Computed values

Crystal, Symmetry, Case, Functional, Remark, Result, measured
wolframite-type magnesium tungstate, -, -, revTPSS, without LO-TO splitting, maximum zone-center phonon frequency (no LO-TO splitting) 903 cm-1, highest zone-centre phonon 917 cm⁻¹ (Raman spectroscopy)
C14 Laves phase Cr2Ti, -, -, AM05, -, magnetic moment 0.00 μB per atom, -
β-ruthenium tetraphosphide, "P-1, No. 2", -, MS2, -, enthalpy of formation -0.49 eV atom⁻¹, -
trigonal magnesium bismuthide, -, -, r²SCAN0, -, enthalpy of formation -0.41 eV atom⁻¹, formation enthalpy -0.317 eV/atom
CsCl-type TmZn, -, -, B3LYP, -, cell volume per atom 22.4 Å3/atom, volume 21.70 Å³/atom (diffraction)
CASN, "Cc, No. 9", geometry optimized with r2SCAN, DD-RSH-CAM, -, calculated E_gap 5.74 eV, "CaAlSiN3 (Cmc21): optical gap 5.3 eV (powder, absorption edge, approximate, diffuse reflection)"
AlGeNa, "P4/nmm, No. 129", -, optB86b-vdW, -, longitudinal wave velocity vl 4.64 km/s; transverse sound velocity 2.66 km/s; θD 317 K, -
Ni3V2O8, Cmce, -, r²SCANh, -, a-axis length 5.887 Å; cell length b 11.353 Å; cell length c 8.194 Å, "a = 5.936, b = 11.42, c = 8.24 Å (diffraction, on the paper's own axes)"
cadmium tin phosphide chalcopyrite, -, -, PBE0, -, calculated direct band gap 1.78 eV, "band gap 1.16 eV (300 K, reflectance spectra)"
B-type samarium oxide, -, -, PBE+D3, 4f levels left out, calculated E_gap 3.81 eV, "Sm2O3 (B-form, C2/m): optical gap 5.04 eV (film, 298 K, UV absorption edge)"
B1 potassium chloride, -, -, BEEF-vdW, -, calculated E_gap 5.14 eV, band gap 8.4 eV (rocksalt)
antifluorite magnesium stannide, -, -, BEEF-vdW, -, enthalpy of formation -0.15 eV atom⁻¹, formation enthalpy -18.3 kcal/mol (298 K)
Na3Li(SO4)2·6H2O, "R3c, No. 161", -, PBE+D3, -, cell volume per atom 9.6 Å3/atom, -
lithium thiogallate, "Pna21, No. 33", geometry optimized with r2SCAN, an optimally tuned hybrid with spin-orbit coupling, -, calculated direct band gap 5.07 eV, "band gap 3.93 eV (300 K, optical absorption)"
zircon dysprosium vanadate, -, -, optB86b-vdW, -, bulk modulus B 140 GPa, "bulk modulus 118 GPa (powder, high-pressure X-ray diffraction in boron nitride)"
hexagonal erbium disilicide, -, -, "MACE-MPA-0 (a learned potential that was trained on PBE), at its own relaxed structure and not DFT's", -, enthalpy of formation -0.50 eV atom⁻¹, -
Cs2Ag2TiS4, P42/mcm, -, HSEsol, -, a-axis length 5.975 Å; cell length c 13.623 Å, "a = 6.024, c = 13.566 Å (153 K, diffraction)"
Hg2Pt, "P4/mmm, No. 123", -, revPBE, -, a-axis length 4.881 Å; cell length c 2.988 Å, "a = 4.68, c = 2.91 Å"
γ-Ag2WO4, Fd-3m, -, MS2, -, a-axis length 9.335 Å, a = 9.35 Å (powder)
Cu2Y, "Imma, No. 74", -, DFT (LDA), -, a-axis length 4.169 Å; cell length b 6.647 Å; cell length c 7.138 Å, "a = 4.308, b = 6.891, c = 7.303 Å (diffraction, on the paper's own axes)"
1T-titanium diselenide, -, -, "PET-OMAD, harmonic, on a structure that the potential relaxed and DFT didn't", without LO-TO splitting, maximum zone-center phonon frequency (no LO-TO splitting) 306 cm-1, -
scheelite-type sodium periodate, -, -, B3LYP, -, calculated E_gap 4.13 eV, -
rocksalt rubidium fluoride, -, geometry optimized with r2SCAN, r²SCAN with independent particles and HSE06's gap, -, optical permittivity ε_opt 2.05, electronic permittivity 2 (square of refractive index)
AlBO4Pb, "Pnma, No. 62", -, SCAN, -, c33 160 GPa; c44 95.0 GPa; c66 62.6 GPa, -
B2 rhodium aluminide, -, -, B3LYP, -, a-axis length 3.001 Å, a = 2.99 Å (CsCl type)
rocksalt hafnium nitride, -, -, r²SCAN-L, -, enthalpy of formation -1.76 eV atom⁻¹, "formation enthalpy -369.2 kJ/mol, or -1.9132 eV/atom (298.15 K)"
trimanganese silicide, "Fm-3m, No. 225", -, rev-vdW-DF2, -, enthalpy of formation -0.33 eV atom⁻¹, formation enthalpy -137 kJ/mol (298 K)
Ba2GdInTe5, Cmc21, -, revPBE, in its own antiferromagnetic order, magnetic moment 0.00 μB per atom, -
marcasite iron ditelluride, -, -, HSEsol, -, calculated E_gap 1.22 eV, band gap 0.35 eV (electrical transport)
B6BrK3O10, "R3m, No. 160", geometry optimized with r2SCAN, QSGW with the vertex, -, calculated direct band gap 9.27 eV, -
2H-tin disulfide, "P-3m1, No. 164", -, DFT-PBE, -, optical permittivity ε_opt 5.85, "electronic permittivity 7.6 (in the basal plane, infrared reflectivity)"
AuHf, "P4/nmm, No. 129", -, DFT-PBE, -, a-axis length 3.513 Å; cell length c 6.374 Å, a = 3.46 Å (TiCu type (B11))